* CdMn2SnO6 [R3]: LDA (remark: doubtful: the gap is so narrow that the bands may be crossed or inverted) calculated band gap Eg 0.08 eV
* SrNiTeO6 [P312], +1.2% biaxial strain in the (0001) plane: PBEsol+DMFT calculated band gap Eg 1.79 eV
* BaCu4P2 [R-3m]: r2SCAN mean density of states in a window of roughly ±0.2 eV centred on EF 0.235 states/eV per atom
* CaAl2La [Fm-3m]: BLYP bulk elastic modulus 38 GPa
* Ga4CO4 [I-4]: PBEsol bulk elastic modulus 106 GPa
* rhombohedral double perovskite Ba2BiTaO6, under 10 GPa pressure: HSE06 calculated band gap Eg 3.39 eV [lab value: Ba2BiTaO6 (R-3): band gap = 3.2 eV (film, 40 nm, optical absorption)]
* Ca2PdPtH8 [C2/m]: HSE06 average volume per atom 10.9 Å³/atom
* In2TeS4 [C2/m], -0.75% (001) biaxial strain: RS-DDH calculated band gap Eg 1.86 eV